First-principles data

We ran r2SCAN+D3(BJ) on a 2D slab of In₂Te₅ (space group Cmc2₁) (2 ML) and found that its cleavage energy is 0.31 J m-2.
We ran MACE-MPA-0 (machine-learned potential) on the CsCl-type RuAl (110) surface (10.6 Å thick) and found that its surface formation energy is 2.30 J m-2.
When a neutral zinc-on-magnesium antisite defect (ZnMg) (site 2 of 3) in ordered Mg₀.₇₅Zn₀.₂₅F₂ (space group Pmmm) (36-site supercell, all Δμ = 0 relative to the elemental phases) is calculated with SevenNet-0+D3(BJ) (machine-learned potential), the defect formation enthalpy ΔH_f is 3.81 eV.
We ran r2SCAN meta-GGA on a cesium substitutional on rubidium (CsRb) in In₂Au₄Rb (space group I4/mcm) (1/4 substitution) and found that its unit-cell parameter a is 9.010 Å, its c is 8.286 Å, its mean distance between the dopant and its 8 nearest neighbours is 3.544 Å and its per-atom volume change ΔV/V_0 is 1.252 %.
When ordered Hf₀.₈₇₅Zr₀.₁₂₅C (space group C2/m) is calculated with PET-OMat-S (machine-learned potential), the compression modulus is 232 GPa.
When a 2D slab of Sn₃HfS₈ (space group P3̄m1) (3 ML) is calculated with DFT-LDA, the E_vac − E_VBM is 6.83 eV.
We ran MACE-MPA-0 (machine-learned potential) on an antimony substitutional on magnesium (SbMg) in perovskite MgKF₃ (1/8 substitution) and found that its substitutional energy is 6.42 eV.
When the (100) surface of GeSiO4 (space group C2/m) (8.7 Å film) is calculated with r2SCAN meta-GGA, the E_vac − E_VBM is 6.62 eV.
When Al₂NiCo (space group P4/mmm) is calculated with DFT (PBE), the density of states N(E) averaged over approximately E_F ± 0.4 eV is 0.503 states/eV per atom, the spin polarisation near the Fermi level is 0.09 % and the largest atomic spin magnetic moment is 0.618 μB.
We ran r2SCAN+rVV10 on a neutral oxygen vacancy (VO) in body-centered tetragonal ZnO (+3% biaxial (001) strain, 32-atom supercell, O-rich conditions) and found that its defect formation enthalpy ΔH_f is 4.30 eV.
We ran DFT (PBEsol) on a thin film exposing the (0001) face of InTi₃ (about 7 Å thick, with gallium in place of the outermost indium) and found that its density of states N(E) averaged over approximately E_F ± 0.2 eV is 1.466 states/eV per atom, its spin polarisation near the Fermi level is 27.57 % and its largest atomic spin magnetic moment is 0.712 μB.
When the NiBaS₂ (001) surface (space group P4/nmm) (8.8 Å thick) is calculated with DFT (PBEsol), the surface formation energy is 0.28 J m-2.
When the Zn₂AsI (112̄0) surface (space group P3m1) (6.2 Å thick) is calculated with DFT (PBEsol), the mean nearest-neighbour (NN) spacing is 2.435 Å, the film thickness (nucleus to nucleus) is 4.676 Å and the smallest interatomic separation is 2.327 Å.
When a neutral silver vacancy (VAg) in cuprite-type Ag₂O (space group Pn3̄m) (48-site supercell, μ_Ag at the Ag-rich limit) is calculated with PET-OMAD-S (machine-learned potential), the defect formation enthalpy ΔH_f is 0.29 eV.
We ran r2SCAN meta-GGA on a neutral phosphorus-on-manganese antisite defect (PMn) in MnP (space group Pnma) (32-site supercell, μ_P at the P-rich limit) (remark: doubtful: it includes the strain energy of another functional's geometry) and found that its defect formation enthalpy ΔH_f is 3.17 eV.
When PtNa₂O₂ (space group Immm) (-1.2% biaxial strain in the (001) plane) is calculated with DFT (PBE), the unit-cell parameter a is 3.136 Å, the b is 4.587 Å and the c is 9.669 Å. In the lab, PtNa2O2 (Immm) shows a = 3.119, b = 4.585, c = 9.588 Å (diffraction, on the paper's own axes).
We ran r2SCAN+D3(BJ)-ATM on ordered Hf₀.₂Zr₀.₈ (space group P6̄m2) and found that its formation energy per atom is 0.00 eV atom⁻¹.
We ran r2SCAN+D3(BJ) on a tin substitutional on platinum (SnPt) in PtHfSe₄ (space group P3̄m1) (1/4 substitution) (remark: doubtful: the average over energy may be far from the value at the Fermi level itself, and can even change the other way) and found that its density of states N(E) averaged over approximately E_F ± 0.4 eV is 0.046 states/eV per atom.
We ran r2SCAN meta-GGA on a molybdenum substitutional on titanium (MoTi) in NiAs-type TiS (1/18 substitution) and found that its unit-cell parameter a is 3.266 Å, its c is 6.403 Å, its mean distance between the dopant and its 6 nearest neighbours is 2.491 Å and its per-atom volume change ΔV/V_0 is -0.217 %.
When the orthorhombic PbCsBr₃ (010) surface (6.8 Å thick) is calculated with DFT (PBEsol), the conduction band minimum below the vacuum level is 2.43 eV.
We ran DFT (PBEsol) on a hydrogen substitutional on carbon (HC) (next to 4 Nb and 2 Ta) in ordered Ta₀.₂₅Nb₀.₇₅C (space group C2/m) (12.5% H-doped) and found that its density of states N(E) averaged over approximately E_F ± 0.4 eV is 0.353 states/eV per atom.
We ran DFT (PBE) on the beta-Ge₃N₄ (0001) surface (space group P6₃/m) (7.8 Å thick) and found that its E_vac − E_VBM is 5.93 eV.
When Hf2Ti2CN (space group Pm) is calculated with PET-OMAD-S (machine-learned potential), the G_H is 118.2 GPa, the Young's modulus (Voigt–Reuss–Hill average) is 291.2 GPa and the Poisson's ratio (Hill) is 0.231.
We ran MACE-MPA-0 (machine-learned potential) on MnP₂O₆ (space group P3̄1m) and found that its atomic volume is 9.6 Å3/atom. When MnP2O6 (C2/c) is measured, the volume is 12.59 Å³/atom (diffraction).